DFT results

* YScSi2O7 (C2), +1% biaxial strain in the (001) plane: PBE cell parameter a 6.818 angstrom, b-axis length 8.864 angstrom, length of lattice vector c 4.692 angstrom, ρ_calc 3.619 g cm⁻³, mean distance to the closest neighbouring atom 1.744 angstrom, minimum first-shell distance around Sc 2.137 angstrom
* Heusler FeCo₂Ge (Fm-3m): PBE cell parameter a 5.735 angstrom, ρ_calc 8.674 g cm⁻³, mean distance to the closest neighbouring atom 2.483 angstrom, minimum first-shell distance around Ge 2.483 angstrom, distance from Ge to its farthest first-shell neighbor 2.483 angstrom [expt.: a = 5.738 Å (298 K)]
* ordered W₀.₂₅Mo₀.₇₅O₃ (Pm), -1% uniaxial strain parallel to [100]: rVV10 cell parameter a 3.868 angstrom, b-axis length 3.738 angstrom, length of lattice vector c 14.22 angstrom, ρ_calc 5.362 g cm⁻³, mean distance to the closest neighbouring atom 1.785 angstrom, minimum first-shell distance around O 1.688 angstrom
* KMo₃S₃ (potassium molybdenum sulfide) (P6₃/m): LDA cell parameter a 8.506 angstrom, length of lattice vector c 4.367 angstrom, ρ_calc 5.135 g cm⁻³, mean distance to the closest neighbouring atom 2.563 angstrom [expt.: a = 8.82, c = 4.44 Å]